rock-salt BaS
functional: BLYP
bulk modulus K: 38 GPa
experiment: bulk modulus = 55.1 GPa (powder, isothermal, pressure derivative assumed 5.5, static compression)

CaGeO3 perovskite (Pnma)
functional: PBEsol, Reuss's bound at 300 K, on the crystal relaxed again in that
bulk modulus K: 174 GPa
experiment: bulk modulus = 198 GPa (perovskite, isotropic aggregate)

rock-salt KBr (Fm-3m)
functional: optB86b-vdW
bulk modulus K: 16 GPa
experiment: bulk modulus = 15.5 GPa (298 K)

Ca4LaO(BO3)3 (Cm)
functional: DFT-LDA
bulk modulus K: 111 GPa

tetragonal CsPb2Br5
functional: revTPSS
bulk modulus K: 13 GPa
experiment: bulk modulus = 11.5 GPa (tetragonal layered, high-pressure diffraction)

rhombohedral Bi2Se3
functional: HSE06+D3
bulk modulus K: 46 GPa
experiment: bulk modulus = 32.9 GPa (powder, equation-of-state fit)

V2GeC MAX phase
functional: optB88-vdW
bulk modulus K: 180 GPa
experiment: bulk modulus = 165 GPa (MAX phase)

Ti2SnC MAX phase (P6_3/mmc)
functional: PBE0
bulk modulus K: 152 GPa
experiment: bulk modulus = 152 GPa (211 MAX phase, hexagonal, powder, 300 K, high-pressure synchrotron XRD in DAC)